Computed values

compound  space group  system  method  mean atomic volume [Å³/atom]  lab value
orthorhombic Mn4TlAl  Cmmm  -  PBEsol  13  -
trigonal CsYSnCl6  P312  -  r²SCAN+SOC  38  -
rhombohedral PbZn4S4Te  R3m  -  r2SCAN  24  -
Sc2RuP  Amm2  -  BEEF-vdW  18  -
hexagonal Mo4AlSnC2  P-6m2  -  r²SCAN+SOC  14  -
monoclinic In2Ga2AsSb2P  Pm  -  r2SCAN  28  -
monoclinic Ag6In  C2/m  -  HISS  18  -
rhombohedral Ge3Si7  R3m  -  PBEsol  21  -
NaO3  P21  -  r2SCAN  13  NaO3 (Imm2): volume 13.33 Å³/atom (diffraction)
cubic GeF4  I-43m  under 2 GPa pressure  HSE06+D3  14  GeF4 (I-43m) at ambient pressure: volume 16.50 Å³/atom (diffraction)
YNi4In  F-43m  -  r2SCAN  14  -
tetragonal In2STe2  I4_1md  -  r2SCAN  41  -
ZrNH  F-43m  -  PBEsol  10  -
CaMgSi3  Pmn21  -  PET-OMAD-S (machine-learned potential)  22  -
rhombohedral In4N3Sb  R3m  -  HSEsol  19  -
rhombohedral La4Mg3Ga  R-3m  -  r2SCAN  30  -
tetragonal MoNi2Al  P4/mmm  -  PBEsol  12  -
Pb2Cd2SeTe3  Pm  -  r2SCAN  35  -
rhombohedral Ge5SSe3Te  R3m  under biaxial strain of -1% in the (0001) plane  r2SCAN  24  -
monoclinic BiSbSeTe2  P2/m  +0.75% strain applied along the [010] axis  LDA  30  -
orthorhombic MoPt2  Immm  -3% strain applied along the [010] axis  r²SCAN+SOC  15  unstrained MoPt2 (Immm): volume 15.06 Å³/atom (diffraction)
rhombohedral CdS  R3m  -  r2SCAN  25  CdS (F-43m): volume 24.81 Å³/atom (diffraction)
orthorhombic MgNiCu  Imma  -  PET-OMat-S (machine-learned potential)  14  -
tetragonal CaAl2Se4  I-42m  -  PBEsol  28  -